Simulation summary

Compound  Symmetry  Case  Method  Remark  Result  experiment
CuIrRuW  Pmmm, No. 47  -  HSE06  -  ΔHf 0.06 eV/atom  -
P3Sr  C2/m, No. 12  -  MACE-MPA-0 (machine-learned potential)  -  cell volume per atom 23.0 A^3/atom  -
Cd3ZnS3Te  R3m  -  evGW0@r2SCAN  -  theoretical direct band gap 1.792 eV  -
CuAgAl2C2O2Cl8  P1  +1.5% uniaxial strain along [010]  rVV10  without LO-TO splitting  top zone-centre optical mode 2109 1/cm  -
AlBeGaTe4  I-4, No. 82  +1.6% (001) biaxial strain  r²SCAN  -  frequency of the lowest Γ-point optical mode (negative values denote imaginary frequencies) 73.46 1/cm  -
Au2GaY3  P4/mmm, No. 123  -  MACE-MPA-0 (machine-learned potential)  -  cell volume per atom 23.4 A^3/atom  -
BaLi4P2  R-3m, No. 166  -  SevenNet-0+D3(BJ) (machine-learned potential)  -  ΔHf -0.85 eV/atom  -
CuNiTe  F-43m, No. 216  pressure: 5 GPa  PBEsol  -  cell volume per atom 15.5 A^3/atom  -
AuPd  Pmma, No. 51  -  r²SCAN  -  D(E) averaged from about 0.2 eV below to about 0.2 eV above EF 0.630 states/eV per atom; Fermi velocity averaged over the Fermi surface 4.285 10⁵ m/s; G_VRH 42.26 GPa; VRH-averaged elastic modulus E 117.0 GPa; Poisson's ratio (Voigt–Reuss–Hill average) 0.384; longitudinal wave velocity of the polycrystalline aggregate 3.809 km/s  -
Cu2InTa  Fm-3m, No. 225  biaxially strained by +3% in the (110) plane, cell otherwise fixed  r²SCAN  -  average nearest-neighbor distance ⟨dNN⟩ 2.733 Å; shortest Cu nearest-neighbour distance 2.732 Å; maximum first-shell Cu–neighbour separation r_max 2.789 Å  -
CsNbCl6  R-3  -  LDA  -  theoretical band gap 2.13 eV  -
AsTaY  I4/mmm, No. 139  +1.5% (001) biaxial strain  MS-B86bl  -  cell volume per atom 20.8 A^3/atom  -
MoRh  P-6m2, No. 187  -  PBEsol  -  resistivity–mean free path product in the basal plane 5.898 10⁻¹⁶ Ω m²; ρλ product along [001] 5.712 10⁻¹⁶ Ω m²  -
GaPt4Sn  P4/mmm, No. 123  -  HSE12s+SOC  doubtful  D(E) averaged from about 0.2 eV below to about 0.2 eV above EF 0.266 states/eV per atom  -
Ba2BiO6Sb  R-3, No. 148  -  mBEEF  -  cell volume per atom 15.8 A^3/atom  volume 15.66 Å³/atom (diffraction)
W2Pt  I4/mcm  -  EAM (force field)  without LO-TO splitting  top zone-centre optical mode 230 1/cm  -